First-principles data

Formula & Symmetry & Case & Functional & Remark & ω_max(Γ) [cm^-1] & observed \\
\hline
ordered In₀.₅Al₀.₅P₀.₇₅As₀.₂₅ & R3m & lattice parameters set to In₂Ga₂P₃As values & PET-OMat-S (machine-learned potential) & without LO-TO splitting & 421 & - \\
CuHf₃N₄ & Pm3̄m & - & DFT (PBEsol) & without LO-TO splitting & 563 & - \\
IrNiSn₄ & P4/mmm & - & HISS & without LO-TO splitting & 196 & - \\
ordered Mg₀.₆Zn₀.₄O & C2/m & - & r2SCAN meta-GGA & without LO-TO splitting & 573 & - \\
ordered Mg₀.₂₅Hg₀.₁₂₅Zn₀.₆₂₅Se & P3m1 & lattice parameters set to Mg₂HgZn₅S₈ values & DFT (PBEsol) & without LO-TO splitting & 402 & - \\
ordered RuGa₀.₅Al₀.₅ & Fm3̄m & - & DFT (PBEsol) & without LO-TO splitting & 324 & - \\
Ir4Bi4Se3S & R3 & - & HSE06 hybrid DFT & without LO-TO splitting & 318 & - \\
ZnPbSn₂P₃Sb & P1 & -1% equibiaxial strain in (100) & GAM & without LO-TO splitting & 322 & - \\
ordered Al₀.₈Ga₀.₂P₀.₂As₀.₈ & R3m & - & DFT (PBEsol) & without LO-TO splitting & 404 & - \\
Zr4InC2S & P-6m2 & - & SevenNet-0 (machine-learned potential) & without LO-TO splitting & 433 & - \\
Mo₂RhCo & Pmmm & +3.6% uniaxial deformation along [001] & PET-MAD-S 1.6 (machine-learned potential) & without LO-TO splitting & 229 & - \\
ordered Sr₀.₅Ca₀.₅O₂ & C2 & -1.5% equibiaxial strain in (001) & PET-OMat-S (machine-learned potential) & without LO-TO splitting & 850 & - \\
MgNb2O6 & Amm2 & - & MACE-MPA-0 (machine-learned potential) & without LO-TO splitting & 917 & MgNb2O6 (Pbcn): highest zone-centre phonon = 906.8 cm⁻¹ (powder, doped, Raman) \\
PbO & I4/m & applied [100]–[001] shear of +3.6% & rVV10 & without LO-TO splitting & 475 & - \\
Pt₃Ni₂Au & P4/mmm & - & EAM (force field) & without LO-TO splitting & 236 & - \\
CuAgCoBr₄ & I4̄ & [110] axis strained by +3%, remaining dimensions unchanged & HSE06 hybrid DFT & without LO-TO splitting & 229 & - \\
double perovskite Ba₂ZnWO₆ & - & +3.6% equibiaxial strain in (110) & DFT (PBEsol) & without LO-TO splitting & 774 & unstrained Ba2ZnWO6 (Fm-3m): highest zone-centre phonon = 822 cm⁻¹ (powder, Raman) \\
BaAg₂GaGe & I4̄m2 & - & PET-MAD-S 1.6 (machine-learned potential) & without LO-TO splitting & 154 & - \\
Sc2ZrIn & P4/mmm & - & PET-OMAD-S (machine-learned potential) & doubtful: it relaxed to a cell whose proportions differ from the given one's by over 8%; without LO-TO splitting & 183 & - \\
CsRbHgO₂ & I4mm & - & SevenNet-l3i5+D3(BJ) (machine-learned potential) & without LO-TO splitting & 590 & - \\
Cs₂TiCl₄Br₂ & C2/m & lattice parameters set to Cs₂HfCl₄Br₂ values & r2SCAN meta-GGA & without LO-TO splitting & 319 & - \\
K2Zn2PAs & P-6m2 & - & DFT (PBEsol) & without LO-TO splitting & 294 & - \\
LaAgSb2 & P4/nmm & - & r2SCAN meta-GGA & without LO-TO splitting & 149 & highest zone-centre phonon = 151 cm⁻¹ (single crystal, 295 K, Raman) \\
Rb₂GeCl₂Br₄ & C2/m & - & DFT (PBEsol) & without LO-TO splitting & 290 & - \\